1. NbOBrI2 (space group C2/m): r2SCAN+D3(BJ) lattice parameter along the a axis 14.14 Å, lattice parameter b 3.849 Å, cell length c 12.21 Å, density 4.999 g/cc, ⟨dNN⟩ 2.375 Å, β (conventional cell) 117.7 deg
2. Cr5Se4 (space group I4/m, No. 87): PBEsol+DMFT largest persistent d-electron local moment in the paramagnet 0.486 μB, largest instantaneous d-shell magnetic moment 1.957 μB
3. BaZrN2 (space group R-3m, No. 166): WC (remark: doubtful: it includes the strain energy of another functional's geometry) heat of formation -1.27 eV/atom
4. CO2 (space group P42/mnm), at 0.5 GPa: SevenNet-l3i5+D3(BJ) (machine-learned potential) V/N 13.6 Å^3/atom [measured: CO2 (Pa-3) at ambient pressure: volume 14.82 Å³/atom (150 K, diffraction)]
5. LuAgMo2O8 (space group P-3m1, No. 164), under 15 GPa pressure: DFT (PBEsol) directional harmonic mean hole mass ⟨1/mh*⟩⁻¹ 2.861 m_e
6. CuAl2PTe2 (space group I-4m2, No. 119): HSE06 hybrid DFT heat of formation -0.54 eV/atom
7. LaPtGaN (space group P4/nmm, No. 129): PET-OMat-S (machine-learned potential) heat of formation -1.02 eV/atom
8. thiourea (CH4N2S) (space group P2_1/c, No. 14), under 2 GPa pressure: r2SCAN+D4 average electron effective mass 0.90 m_e